Computed values

formula, space group, case, functional, remark, result, expt.
TaVO5, P-1, -, DFT-PBEsol, -, volume 11.1 Å³ per atom, TaVO5 (Pnma): volume 16.19 Å³/atom (diffraction)
La2TiZnAs2O2, P-4m2, -, SevenNet-l3i5 (machine-learned potential), -, volume 19.5 Å³ per atom, -
Cd2Zn5Te7, R3m, -, PBEsol+U, -, calculated widest gap near the Fermi level 0.907 eV; calculated gap between filled and empty levels 0.907 eV, -
Ag4TeSe2S3, C2/m, -, DFT-r2SCAN, -, density of states within about 0.4 eV of the Fermi level 0.473 states/eV per atom, -
MgCu2SiS4, Pmn21, "Hf substituting for Mg, 1 in 4", DFT-r2SCAN, -, calculated widest gap near the Fermi level 1.601 eV; calculated gap between filled and empty levels 0.385 eV, "undoped MgCu2SiS4 (orthorhombic, Pmn21): band gap 3.2 eV"
AuAgSn2 (001), P21/m, thickness t = 21.1 Å, DFT-r2SCAN, doubtful, density of states within about 0.2 eV of the Fermi level 0.362 states/eV per atom, -
ZrSSe, P63mc, "chlorine substitutional on sulfur, 1 out of 8", HSE06+D3(BJ), doubtful, net spin moment of the cell 0.500 μB; largest spin moment on one atom 0.085 μB, -
CdO, P63mc, "neutral O vacancy (site 2 of 2), 32-atom cell", DFT-PBEsol, -, calculated widest gap near the Fermi level 0.309 eV; calculated gap between filled and empty levels 0.309 eV, undoped CdO (Fm-3m): optical gap 2.5 eV (direct)